MgAgAs-type NiErSb was studied in DFT (r2SCAN), where its average DOS within approximately ±0.2 eV of the Fermi level equals 2.064 states/eV per atom, its Fermi-surface average of v_F equals 0.188 10⁵ m/s, its degree of spin polarisation around E_F equals -98.93 % and its largest local magnetic moment (spin contribution) equals 2.884 Bohr magnetons.
Within DFT (PBEsol), rock-salt GeSe [Fm-3m] is found to have an atomic volume of 21.5 Å3/atom. Measurements on GeSe (Pnma) find a volume of 22.91 Å³/atom (diffraction).
Within DFT (PBE), HfCo4Cd8 [I4/mmm] is found to have a total magnetic moment per atom of 0.43 Bohr magnetons per atom.
Within DFT (PBEsol), 6H-carborundum [No. 186] (-0.8% (0001) biaxial strain) is found to have an electron effective mass m* of 0.50 m₀. In the lab, unstrained SiC (6H, P63mc) shows an electron mass of 0.69 m_e.
LuTaO4 [P-4m2] (at 3 GPa) was studied in DFT (PBEsol) (remark: without LO-TO splitting), where its highest Γ-point phonon frequency equals 684 cm⁻¹.
Within DFT (PBEsol), Mo2HfN3 [No. 8] is found to have a ρ_calc of 10.96 g/cc, a mean nearest-neighbor separation of 2.166 Å, a cell length a of 12.44 Å, a cell length b of 2.931 Å, a c-axis length of 7.591 Å and an interaxial angle β in the conventional cell of 115.4 deg.
Within HSE06@PBE, AuRbSe [No. 63] (+4.5% (001) biaxial strain) is found to have a calculated minimum direct band gap of 2.848 eV.
A sheet of ordered Bi2Se0.5Te2.5 (+3.6% in-plane uniaxial strain perpendicular to the shortest lattice vector) was studied in DFT (PBE), where its calculated minimum direct band gap equals 1.022 eV.
rock-salt VC [Fm-3m] was studied in DFT (PBE), where its cell length a equals 4.154 Å, its ρ_calc equals 5.834 g/cc and its mean nearest-neighbor separation equals 2.077 Å. In experiments on it, a = 4.165 Å (B1) and the density is 5.77 g/cm³ (face-centred cubic).
Fe2Ni3GeO8 [No. 186] was studied in DFT (r2SCAN), where its total magnetic moment per atom equals 0.29 Bohr magnetons per atom.
Within r2SCAN+D3(BJ), ordered Hf0.5Zr0.5GeO4 [No. 12] (using the HfZrTi2O8 cell parameters) (remark: doubtful) is found to have an electron effective mass m* of 0.84 m₀.
Within DFT (PBE), MnCdIn2Cl6 [No. 146] is found to have an electron effective mass m* of 1.44 m₀.
BaAlSiH [P3m1] (+1% biaxial strain in the (0001) plane, other dimensions held) was studied in DFT (LDA), where its reciprocal of the direction-averaged inverse hole effective mass equals 0.546 m₀, its elastic strain energy equals 2.177 meV/atom and its mean in-plane normal stress in the tension-positive convention equals 1.693 GPa.
Within CHGNet 0.3.0+D3(BJ) (machine-learned potential), CdTe (cadmium(II) telluride) (ε_biax = +2% in the (111) plane, all other strains zero) is found to have an elastic strain energy of 5.894 meV/atom and a mean in-plane normal stress in the tension-positive convention of 1.373 GPa.
Within HSE06@PBE, SnSrZr2O6 [Amm2] is found to have a calculated band gap E_g of 4.57 eV.
Al2YLaO6 [No. 121] (+2.4% (001) biaxial strain) was studied in DFT (PBEsol), where its cell length a equals 5.384 Å, its c-axis length equals 7.417 Å, its ρ_calc equals 5.836 g/cc, its mean nearest-neighbor separation equals 1.999 Å, its shortest Y nearest-neighbour distance equals 2.331 Å and its longest Y–neighbour distance in the first coordination sphere equals 2.692 Å.
NbCuO3 [No. 167] was studied in LDA (VWN), where its electron effective mass m* equals 0.51 m₀.
Within PET-OMat-S (machine-learned potential), AlGaInAs3 [No. 156] is found to have a softest optical mode frequency at q = 0 (negative if unstable) of 44.09 cm⁻¹.
Within RPBE, orthorhombic magnesium silicon nitride (-1% (010) biaxial strain) is found to have an electron effective mass m* of 0.36 m₀.
Within rev-vdW-DF2, MnPS3 (manganese thiophosphate) [No. 12] (ε_biax = +1.6% in the (001) plane, all other strains zero) is found to have a total magnetic moment per atom of 0.00 Bohr magnetons per atom.
Within DFT (PBEsol), Zr2HfSn3O9 [No. 65] is found to have a reciprocal of the direction-averaged inverse hole effective mass of 0.390 m₀.
Within DFT (PBE), Sn2Au2CuAg [No. 71] (ε_[001] = -1.5%, uniaxial) is found to have an average DOS within approximately ±0.2 eV of the Fermi level of 0.339 states/eV per atom.
Within DFT (PBE), Ga5Sb3Bi2 [No. 160] is found to have an E_form of -0.08 eV/atom.
Within DFT (PBE), ordered Ga0.4Al0.6N [No. 119] (at a pressure of 6 GPa) is found to have an atomic volume of 10.8 Å3/atom.
BiAgO2 [No. 15] was studied in MACE-MPA-0 (machine-learned potential) (remark: without LO-TO splitting), where its highest Γ-point phonon frequency equals 361 cm⁻¹.
ordered Sc0.5Al0.5N [No. 5] was studied in PET-OMAD-S (machine-learned potential), where its E_form equals -1.64 eV/atom.
Within MACE-MPA-0 (machine-learned potential), rock-salt mercuric telluride (initial structure: P3121) (remark: doubtful: the cell's symmetry or starting geometry may have kept it from a lower structure) is found to have an E_form of -0.04 eV/atom. When HgTe (F-43m) is measured, the formation enthalpy is -7.6 kcal/mol (298 K).
Within DFT (PBE), θ-tantalum mononitride (ε_[0001] = +1.2%, uniaxial) (remark: without LO-TO splitting) is found to have a highest Γ-point phonon frequency of 510 cm⁻¹.
Within GW (G₀W₀@PBE), ordered CuCl0.5Br0.5 [No. 156] is found to have a calculated minimum direct band gap of 1.471 eV.
Within DFT (PBEsol), TaNbW2Mo2 [Amm2] (+2% uniaxial strain along [010]) is found to have an atomic volume of 16.2 Å3/atom.
Within PET-OMat-S (machine-learned potential), W4Ti [No. 69] (-1.6% (001) biaxial strain) is found to have an elastic strain energy of 10.94 meV/atom and a mean in-plane normal stress in the tension-positive convention of -7.018 GPa.
Within DFT (PBE), TlLuSSe [No. 160] is found to have a calculated minimum direct band gap of 2.155 eV.